Computed values

Calculations on cubic TiS₂ with PET-OMAD-S (machine-learned potential) yield a formation enthalpy of -1.35 eV per atom. Measurements on TiS2 (P-3m1) find a formation enthalpy of -407 kJ/mol (powder, thermochemical tables of Kubaschewski et al.).
With PBEsol, we obtain for intermetallic ZrRhBi in F4̄3m (+2% biaxial strain in the (001) plane) (remark: without LO-TO splitting) a highest optical phonon frequency at Γ of 192 cm-1.
Calculations on the copper aluminum sulfide CuAlS₂ in P6₃/mmc (+2.4% uniaxial strain along [11-20], other dimensions held) with vdW-DF-C09 yield a strain energy per atom of 3.794 meV atom⁻¹ and a σ (uniaxial, tension positive) of 2.658 GPa.
Calculations on the silver lead selenide Ag₂Pb₂Se₃ in C2/m with BLYP (remark: doubtful: it relaxed to a cell whose proportions differ from the given one's by over 8%) yield a formation enthalpy of -0.37 eV per atom.
With PBEsol, we obtain for Mg₄SeTe₃ in Pm a cell volume per atom of 31.4 Å³/atom.
Calculations on MgZn₃SeTe₃ in R3m with r2SCAN yield a directionally averaged hole effective mass (harmonic mean) of 0.284 m₀.
With r2SCAN, we obtain for the lead fluoride PbF₃ in Fm3̄m a cell volume per atom of 22.7 Å³/atom.
Calculations on the titanium copper indium nitride Ti₄CuInN₂ in P6̄m2 with LDA yield a formation enthalpy of -1.24 eV per atom.